PET-MAD-S 1.6 (machine-learned potential) predicts that marcasite-type nickel diantimonide (-0.8% biaxial strain in the (010) plane) has a ΔE vs. the undeformed cell of 1.407 meV per atom and a mean in-plane normal stress in the tension-positive convention of -1.311 GPa.
PBEsol gives 1:2 ordered perovskite barium magnesium niobate (at 7.5 GPa) a calculated minimum direct band gap of 3.054 eV.
PBEsol predicts that strontium hexaboride (SrB6) in Pm-3m (on the lattice of LaB6) has a calculated band gap of 0.00 eV. As measured, unstrained SrB6 (cubic hexaboride, Pm-3m) has a band gap of 1.15 eV (single crystal, ARPES).
SevenNet-0 (machine-learned potential) gives CsRb3H2Br2 in I4/mmm an atomic volume of 41.6 Å³ per atom.
PBE gives Li2PdP2O7 in Imma (+1.5% uniaxial strain along [100]) an electron effective mass of 3.49 m0.
PBE predicts that super-Cmcm indium antimonide (-0.8% uniaxial strain along [001]) has an electronic density of states near the Fermi level (within about 0.4 eV) of 0.373 states/eV per atom.
PBE+D3(BJ) predicts that SrPb3 in Pm-3m has an atomic volume of 31.5 Å³ per atom. Measurements on SrPb3 (P4/mmm) find a volume of 30.84 Å³/atom (diffraction).
PBE+U predicts that La3Sb3V2O14 in P1 has a net magnetization of 0.00 Bohr magnetons per atom.